Calculated properties

compound; space group; system; functional; remark; result; experimental value
intermetallic Ti5TaOs4; R-3m; -; DFT (r2SCAN); -; total magnetic moment per atom 0.00 μB/atom; -
Ga2SiTe; I-42d; (110) face; r2SCAN+rVV10; -; IP 4.97 eV; -
Ba13Nb14O42 (barium niobium oxide); P-1; -; hybrid DFT (HSE06); -; theoretical electronic band gap 0.00 eV; -
ordered CuAlTe0.5S1.5; C2; -; hybrid DFT (HSE06); -; theoretical electronic band gap 2.38 eV; -
half-Heusler YNiBi; F-43m; (100) face, spin-paired calculation; DFT-PBEsol; may be polar; surface energy σ 1.30 J/m2; -
Ni5Si2; Cccm; -; the RPA on formation and cohesion (on r2SCAN's orbitals); -; "E_coh (RPA) 4.67 eV/atom; formation energy from exact exchange plus RPA correlation (EXX+RPA) -0.353 eV/atom"; Ni5Si2 (P321): formation enthalpy -72 kcal/mol (298 K)
reedmergnerite (NaSi3BO8); -; -; r2SCAN+rVV10; -; formation energy per atom -2.90 eV/atom; -
Sc2Mn3Cu9Sb7 (scandium manganese copper antimonide); P-6; -; DFT (r2SCAN); -; cell volume per atom 18.1 Å3/atom; -
CaCo2O4; I41/a; -; HSE06, on the structure from r2SCAN+U; -; high-frequency dielectric constant 5.56; -
CaZn2P2 (calcium zinc phosphide); P-3m1; -; DFT (r2SCAN); -; cell volume per atom 19.0 Å3/atom; volume 19.31 Å³/atom (diffraction)
lithium cyanamide; I4/mmm; -; DFT (r2SCAN); -; cell volume per atom 11.7 Å3/atom; volume 11.78 Å³/atom (diffraction)
Mn3Ge2 (manganese germanide); R-3m; -; DFT (r2SCAN); -; cell volume per atom 15.1 Å3/atom; -